Simulation summary

| Formula | Symmetry | System | experiment | Method | Remark | Result |
|---|---|---|---|---|---|---|
| monoclinic Ge2 Nb2 Ni1 | C2/m | (20-1) slab, treated as non-magnetic | - | DFT (r2SCAN) | - | surface energy 1.71 J/m2 |
| beta-Ta | P42/mnm | - | Ta (P42/mnm): Young's modulus 188 GPa (film, nanoindentation); Ta (bcc, Im-3m): shear modulus 69.2 GPa (polycrystal, 298 K) | DFT (r2SCAN) | - | shear modulus 66 GPa; Young's modulus 178 GPa |
| spinel Ag2MoO4 | - | - | formation enthalpy -840.9 kJ/mol | r2SCAN+rVV10 | - | energy of formation -1.33 eV/atom |
| tetragonal Ag1 Ga1 Hg2 Te4 | I-42m | - | - | the study of doping limits (r2SCAN, against HSE06's band edges) | - | n-type doping limit below the conduction-band bottom -0.23 eV; p-type doping limit above the valence-band top 0.15 eV |
| orthorhombic In1 S3 Sm1 | Pnma | - | - | the study of doping limits (r2SCAN, against HSE06's band edges) | - | p-type doping limit above the valence-band top 0.21 eV; n-type doping limit below the conduction-band bottom 0.196 eV |
| rhombohedral Fe1 Ni1 Sb2 Zr2 | R3m | (10-14) slab, treated as non-magnetic | - | DFT (r2SCAN) | may be polar | surface energy 1.89 J/m2 |
| Ti6C3N2H | C2/m | (131) surface | - | RPBE | on (131), next to C and Ti | barrier to splitting gaseous H2 in RPBE 0.45 eV; transition-state energy for splitting H2 in RPBE 0.45 eV; energy of H2's fragments side by side in RPBE 0.25 eV |
| monoclinic Ga1 Ir2 Tb2 | C2/c | (101) slab | - | DFT (r2SCAN) | - | work function 3.62 eV |
| orthorhombic Hg4 Se1 Te3 | Pmn2_1 | (230) slab | - | r2SCAN+rVV10 | - | surface energy 0.23 J/m2 |
| fcc Pb | - | - | density 11340 kg/m³ (sheet), cohesive energy 195.2 kJ/mol | r2SCAN+rVV10 | - | density 11.30 g/cm³; energy above competing phases -1 meV/atom; cohesive energy 3.10 eV/atom; states at Fermi level 0.48 per eV per atom |
| rhombohedral Ho1 In1 S2 | R-3m | - | - | a search for surface states (r2SCAN+rVV10) | 4f levels left out | computed reach of empty surface states into the gap 0.00 eV; computed reach of filled surface states into the gap 0.00 eV; computed part of the gap that surface states fill 0.00 eV |
| rhombohedral N2 Nb1 Zr1 | R-3m | - | - | DFT (r2SCAN) | - | energy of formation -1.54 eV/atom |